Computed values

## Mg5Al2 (space group C2/m)
LDA results
electronic density of states near the Fermi level (within about 0.4 eV): 0.357 states/eV per atom

## Hf2Ta3C5 (space group Immm)
PBEsol results
electronic density of states near the Fermi level (within about 0.4 eV): 0.272 states/eV per atom

## L10 PtZn, Pd-for-Pt substitution, 12.5% Pd substitution
PBE results
electronic density of states near the Fermi level (within about 0.4 eV): 0.220 states/eV per atom

## GST-124 (space group R-3m)
PBE results
electronic density of states near the Fermi level (within about 0.4 eV): 0.467 states/eV per atom

## GaAl3 (space group Cmmm), Hg-for-Al substitution (next to 8 Al and 4 Ga), sublattice concentration 1/24
PBEsol results
electronic density of states near the Fermi level (within about 0.4 eV): 0.395 states/eV per atom

## Mg2CdAg3 (space group P-3m1)
PBEsol results
electronic density of states near the Fermi level (within about 0.4 eV): 0.276 states/eV per atom

## TiGaAl (space group I-4m2), Ni substituting for Al (next to 8 Al and 4 Ti), 1 in 8
LDA results
electronic density of states near the Fermi level (within about 0.4 eV): 0.471 states/eV per atom

## MgGa3 (space group P63/mmc)
SCAN results
remark: doubtful
electronic density of states near the Fermi level (within about 0.4 eV): 0.385 states/eV per atom

## HfZrN2 (space group P4/mmm), with -0.8% equibiaxial strain applied parallel to (001)
PBEsol results
electronic density of states near the Fermi level (within about 0.4 eV): 0.295 states/eV per atom

## TiPdGe (space group P-62m)
MS2 results
electronic density of states near the Fermi level (within about 0.4 eV): 0.596 states/eV per atom

## Hf3MoW2N6 (space group P-62m)
r2SCAN results
electronic density of states near the Fermi level (within about 0.4 eV): 0.335 states/eV per atom
energy of mixing ΔE_mix (reference states: HfWN2 and HfMoN2, both in space group P-6m2): -1.914 meV atom⁻¹

## TiGeSi (space group C2/c), neutral antisite Ge on the Ti sublattice, 36-atom supercell
PBE results
electronic density of states near the Fermi level (within about 0.4 eV): 0.424 states/eV per atom

## C15 HfW2 (space group Fd-3m)
PBE results
electronic density of states near the Fermi level (within about 0.4 eV): 0.441 states/eV per atom

## GeSiCSn (space group P3m1), neutral Sn interstitial, 36-atom cell
PBE+D3(BJ) results
electronic density of states near the Fermi level (within about 0.4 eV): 0.144 states/eV per atom

## Ge3Si2C (space group P3m1), Bi substituting for Ge (next to 3 Ge and 1 Si), 1 in 12
r2SCAN results
electronic density of states near the Fermi level (within about 0.4 eV): 0.145 states/eV per atom

## RuPdSi4 (space group R-3m)
PBE results
remark: doubtful
electronic density of states near the Fermi level (within about 0.4 eV): 0.363 states/eV per atom

## SnC2Si2 (space group Cm)
PBEsol results
electronic density of states near the Fermi level (within about 0.4 eV): 0.221 states/eV per atom

## TaNbC2 (space group P4/mmm), neutral Ta-site vacancy, 32-atom supercell
r2SCAN results
electronic density of states near the Fermi level (within about 0.4 eV): 0.302 states/eV per atom

## LiMg2Ga (space group Fm-3m), Ag-for-Li substitution, sublattice concentration 1/8
LDA results
remark: doubtful: the k-mesh, or the interpolation on it, may be too coarse
electronic density of states near the Fermi level (within about 0.4 eV): 0.237 states/eV per atom

## AgAl5 (space group P2/m), Ti substituting for Al (next to 1 Ag and 11 Al), 1 in 30
BLYP results
electronic density of states near the Fermi level (within about 0.4 eV): 0.391 states/eV per atom

## Al4HfZrC5 (space group R3m), B substituting for C (site 4 of 5), 1 in 15
rev-vdW-DF2 results
electronic density of states near the Fermi level (within about 0.4 eV): 0.210 states/eV per atom

## Zr2Mo2S7Br (space group Cm), dopants far apart
PBE+D3(BJ) results
remark: doubtful
electronic density of states near the Fermi level (within about 0.4 eV): 0.363 states/eV per atom

## SnPtTe4 (space group P2/m), In-for-Sn substitution, sublattice concentration 1/4
r2SCAN results
electronic density of states near the Fermi level (within about 0.4 eV): 0.341 states/eV per atom

## NbTi3Si4 (space group Pmmm)
PBE results
electronic density of states near the Fermi level (within about 0.4 eV): 0.610 states/eV per atom

## Zr8C7N (space group Fm-3m)
WC results
electronic density of states near the Fermi level (within about 0.4 eV): 0.174 states/eV per atom

## SnSiGe2 (space group R3m)
PBEsol results
electronic density of states near the Fermi level (within about 0.4 eV): 0.090 states/eV per atom

## calcium diantimonide (space group Cmcm), neutral O interstitial defect, 30-atom supercell
r²SCAN+D4 results
electronic density of states near the Fermi level (within about 0.4 eV): 0.238 states/eV per atom

## NbWTa2S6Se2 (space group Pm)
r2SCAN results
electronic density of states near the Fermi level (within about 0.4 eV): 0.495 states/eV per atom

## Zr4CN3 (space group Pm-3m)
r2SCAN results
electronic density of states near the Fermi level (within about 0.4 eV): 0.296 states/eV per atom

## iron monoaluminide (space group Pm-3m)
revPBE results
electronic density of states near the Fermi level (within about 0.4 eV): 1.093 states/eV per atom
near-EF spin polarization: -66.56 %
largest atomic spin magnetic moment: 0.739 μ_B
measured: ordered moment 0 μB (for Fe)

## Ge2SiC (space group P-4m2), P substituting for Si, 1 in 8
PBEsol results
electronic density of states near the Fermi level (within about 0.4 eV): 0.138 states/eV per atom

## Ta2AsP (space group P-6m2), neutral Ta-site vacancy, 36-atom supercell
PW91 results
electronic density of states near the Fermi level (within about 0.4 eV): 0.372 states/eV per atom